Computed values

Calculations on ordered ZnS0.2Se0.4Te0.4 [R3m] with HSE yield an average volume per atom of 20.2 Å3/atom.
Calculations on Al1 C2 Zr1 [P4/mmm] with r²SCAN yield an average volume per atom of 11.7 Å3/atom.
With GGA-PBEsol, we obtain for Ge2 Ti2 V1 Zr1 [P-4m2] an average volume per atom of 16.3 Å3/atom.
With r²SCAN, we obtain for O5 Sn2 Zn3 [R3m] an average volume per atom of 14.3 Å3/atom.
Calculations on BaBi2O4 [C2/m] with r2SCAN+D3(BJ)-ATM yield an average volume per atom of 19.3 Å3/atom.
Calculations on In1 Li2 Pt1 [P4/mmm] with GGA-PBEsol yield an average volume per atom of 15.6 Å3/atom.
Calculations on Al1 As1 Ni5 [P4/mmm] with GGA-PBEsol yield an average volume per atom of 11.7 Å3/atom.
With GGA-PBEsol, we obtain for Al3As2Sb [P63mc] an average volume per atom of 24.8 Å3/atom.
Calculations on MgTe [Fm-3m] with PET-OMat-S+D3(BJ) (machine-learned potential) yield an average volume per atom of 25.4 Å3/atom. Experiment gives MgTe (P63mc) a volume of 32.42 Å³/atom (diffraction).
With HSE12, we obtain for Ag1 Hf1 Pd1 Rh1 [Pmmm] an average volume per atom of 16.0 Å3/atom.
With GFN1-xTB (tight binding), we obtain for B1 Ga4 P5 [I-4] an average volume per atom of 20.1 Å3/atom.
Calculations on HfCoGe2 [P4/nmm] (+3% biaxial strain in the (110) plane) with PET-OMat-S (machine-learned potential) yield an average volume per atom of 16.6 Å3/atom.